Simulation summary

Formula, Space group, System, Functional, Remark, Result, measured
MgGeN2, P3m1, -0.5% biaxial strain in the (0001) plane, GW (G0W0 from PBE), -, computed band gap 1.39 eV, "MgGeN2 (Pna21): band gap 4.28 eV (film, optical transmittance)"
TaNb₃AsP₃, "Pmm2, #25", uniaxial strain ∥ [100]: +0.75%, MACE-MPA-0 (machine-learned potential), -, volume 16.0 A^3/atom, -
TaNbCo₄, "P-3m1, #164", ε_biax = +1% in the (0001) plane, PBE, -, strain perpendicular to the (0001) plane -0.737 %, -
NiFe, "R-3m, #166", -, LDA, -, volume 10.3 A^3/atom, NiFe (P4/mmm): volume 11.49 Å³/atom (diffraction)
SiGe, "Imm2, #44", -, r2SCAN+rVV10, -, vt (polycrystal) 3.999 km s⁻¹; θD from elastic constants 475.4 K, -
CaMg₂Bi₂, "P-3m1, #164", "under uniaxial strain of +3% in the [0001] direction, other dimensions fixed", r2SCAN, without LO-TO splitting, highest Γ-point phonon frequency 232 cm-1, -
β-Sn3N4, P63/m, -, PBE, -, computed smallest direct gap 0.292 eV, "Sn3N4 (γ, spinel, Fd-3m): band gap 1.6 eV (direct, approximate)"
HfSSe, "P-3m1, #164", -, r2SCAN+D3(BJ), -, unit-cell parameter a 3.681 Å; c lattice constant 12.07 Å; ρ_calc 6.791 g/cm3; mean NN distance 2.598 Å, a = 3.694 Å (CdI2 type)
Cd₂STe, "Cm, #8", ε_biax = +3% in the (010) plane, r2SCAN, -, volume 31.0 A^3/atom, -
cuprite-type Ag₂O, -, -, HSE06@PBE, -, computed smallest direct gap 1.216 eV, band gap 1.4 eV
HfO₂, "P4₂/nmc, #137", uniaxial strain ∥ [001]: +2%, revTPSS, -, ΔE vs. the undeformed cell 3.855 meV/atom; uniaxial tensile stress (negative in compression) 5.792 GPa, -
TaAl₁₂, "Im-3, #204", -, SevenNet-0 (machine-learned potential), -, Hill shear modulus 24.63 GPa; VRH Young's modulus 67.44 GPa; elastic stiffness coefficient c11 115.5 GPa; elastic stiffness coefficient c12 70.94 GPa; elastic stiffness coefficient c44 26.36 GPa; Hill-averaged Poisson ratio 0.369, -
Nb₂ZrC, "P6₃/mmc, #194", -, LDA, -, DOS near EF (about ±0.2 eV) 1.050 states/eV per atom, -
YSc4InN6, Cm, +3.6% shear strain between [010] and [001], r2SCAN, -, ΔE vs. the undeformed cell 6.858 meV/atom; σ_shear 5.015 GPa, -
Co, Fm-3m, -, PBEsol, -, DOS near EF (about ±0.2 eV) 1.116 states/eV per atom; Fermi-surface average of vF 3.885 10⁵ m/s; spin polarization near the Fermi level -73.31 %; Hill shear modulus 120.0 GPa; VRH Young's modulus 309.2 GPa; elastic stiffness coefficient c11 339.8 GPa, "Young's modulus 199.7 GPa (β (fcc), 298 K), C11 225 GPa (298 K); Co (P63/mmc): shear modulus 80 GPa (298 K)"
Be₃Ga, "P-6m2, #187", -, PBEsol, -, ρ_calc 3.656 g/cm3; mean NN distance 2.296 Å; unit-cell parameter a 2.451 Å; c lattice constant 8.448 Å; mean distance d_avg of the 12 nearest atoms from the Ga site 2.654 Å, -